DFT results

CoPd (R-3m, No. 166); PBEsol; lattice parameter a 2.647 Å; cell length c 12.68 Å; D_calc 10.71 g/cm^3; average nearest-neighbor distance 2.608 Å; minimum distance from Co to its nearest neighbors 2.608 Å; longest Co bond length in the first coordination shell 2.647 Å
Ti2CuAl (Pmmm, No. 47), +1.5% shear deformation between [001] and [100]; PBE; density of electronic states g(E) within roughly 0.2 eV on either side of the Fermi level 1.014 states/eV per atom; strain energy 0.459 meV/atom; shear stress σ_s 0.632 GPa
Sc2InN3 (Immm, No. 71), -2% [010] uniaxial strain; PBE; longest In bond length in the first coordination shell 2.375 Å; mean ε_trans 0.598 %
lead iron tantalate (P4/mmm, No. 123), (001) plane strained biaxially by +1.6%; PBEsol (remark: not the ground state); calculated band-gap energy 0.00 eV
layered hexagonal aluminum nitride (P63/mmc, No. 194); PBE; lowest zone-center optical phonon frequency (negative if imaginary) 201.6 cm⁻¹; one-third of the trace of the high-frequency dielectric tensor 4.663; vs lab value: AlN (P63mc): electronic permittivity 4.6
SiGe (R-3m, No. 166), +1% [11-20] uniaxial strain; PBE; calculated smallest direct gap 0.281 eV
ReMoO6 (P4/nmm, No. 129); PBE; formation energy from the elements -1.80 eV/atom
Mn3Fe3GaBi (P-6m2, No. 187); PET-OMat-S (machine-learned potential) (remark: without LO-TO splitting); highest Γ-point phonon frequency 254 cm⁻¹
BaCu2O2 (I41/amd, No. 141), (100) plane strained biaxially by -1.5%; LDA+U; hole effective mass (harmonic mean over directions) 0.796 m₀; strain energy 4.218 meV/atom; average in-plane stress (tensile positive) -2.984 GPa
zinc monoarsenide (Pbca, No. 61), +2.4% [010] uniaxial strain; PBE (remark: doubtful: the k-points may have missed a band edge, or a crossing of bands); calculated band-gap energy 0.25 eV; vs lab value: unstrained ZnAs (Pbca): band gap 0.9 eV (diffuse reflectance)
CsCl-type sodium bromide (Pm-3m, No. 221); HSE06@PBE; calculated band-gap energy 4.10 eV; vs lab value: NaBr (Fm-3m): band gap 7.1 eV
monoclinic zirconium dioxide (P21/c, No. 14), pressurized to 7.5 GPa; PBEsol; static ε_r 19.4; vs lab value: ZrO2 (monoclinic, P21/c) at ambient pressure: static permittivity 25
MnFeTi4O8 (F-43m, No. 216), under biaxial strain of +2% in the (001) plane, other dimensions fixed; PBEsol; magnetic moment 0.43 μ_B/atom
La5Fe3Al2 (I213, No. 199); PBE; formation energy from the elements -0.10 eV/atom
PtPdNi2Si4 (Pm, No. 6); LDA; mean atomic volume 13.0 Å^3/atom
PtAgCuAl (Pmmm, No. 47); PET-OMat-S (machine-learned potential); mean atomic volume 14.7 Å^3/atom
MgCdS2 (R3m, No. 160), (10-10) plane strained biaxially by +3%; PBEsol; mean atomic volume 24.3 Å^3/atom
Sr3HfTi2O9 (Cmmm, No. 65), (001) plane strained biaxially by +1%; PBEsol; mean atomic volume 12.7 Å^3/atom
GaAlAsSb (P3m1, No. 156), +1% [1-100] uniaxial strain; PBE; mean atomic volume 26.9 Å^3/atom
rock-salt YAs (Fm-3m); PET-OMat-S (machine-learned potential); bulk modulus 74 GPa
Ru4Rh2CoIrAl8 (Cmmm); vdW-DF-C09; mean atomic volume 13.2 Å^3/atom
Ti5Co11 (P4mm, No. 99), under biaxial strain of +1.6% in the (100) plane, other dimensions fixed; MEAM (force field); strain energy 7.214 meV/atom; average in-plane stress (tensile positive) 5.816 GPa
BaSrZr2O6 (Amm2), -0.5% biaxial strain in the (001) plane; LDA; longest Zr bond length in the first coordination shell 2.096 Å; out-of-plane strain ε_⊥ for the (001) orientation 0.422 %
Na2CuF4 (P21/c, No. 14); r²SCAN; magnetic moment 0.14 μ_B/atom